Q: What does DFT (LDA) give for cubic Ag1 La1 (Pm-3m)?
A: The theoretical band gap is 0.0 eV.
As measured, it has a band gap of 0 eV (a metal, no gap).

Task: estimate the HSE06@PBE result for cubic perovskite caesium cadmium fluoride (+1% isotropic strain within the (001) plane).
Answer: theoretical band gap 5.2 eV

Task: estimate the HSE03 result for In2AlAs3 (P-3m1).
Answer: theoretical band gap 0.0 eV

Q: What does DFT-PBE give for tetragonal Al1 Ni1 Ru1 Ta1 (P4mm)?
A: The theoretical band gap is 0.0 eV.

Task: estimate the GW (G0W0@PBE) result for trigonal zinc silicon nitride (ZnSiN2) (P3m1) (+2% isotropic strain within the (10-10) plane).
Answer: theoretical band gap 1.8 eV

Task: estimate the PBE+D3(BJ) result for antifluorite K2Se (Fm-3m) (on the lattice of K2S).
Answer: theoretical band gap 2.5 eV

Q: What does TASK give for hexagonal Na3Sb (P63/mmc)?
A: The theoretical band gap is 2.2 eV.
Measurements on it find a band gap of 1.1 eV (hexagonal, n-type photocathode).

Q: What does HSE06@PBE give for BeZnS2 (P3m1) (+2% uniaxial strain along [0001])?
A: The theoretical band gap is 4.1 eV.

Q: What does DFT-PBEsol give for cubic thallium fluorosilicate (Tl2SiF6) (Fm-3m)?
A: The theoretical band gap is 4.8 eV.

Q: What does r2SCAN+D3(BJ) give for B1 rubidium bromide?
A: The theoretical band gap is 5.0 eV.
As measured, it has a band gap of 7.51 eV (NaCl structure).

Q: What does GW (G0W0@PBE) give for wurtzite zinc monosulfide (P63mc)?
A: The theoretical band gap is 3.5 eV.
Experiment gives it a band gap of 3.91 eV (2H, 2 K, gap at Gamma).

Q: What does revPBE+D3(BJ) give for KH (Fm-3m)?
A: The theoretical band gap is 3.7 eV.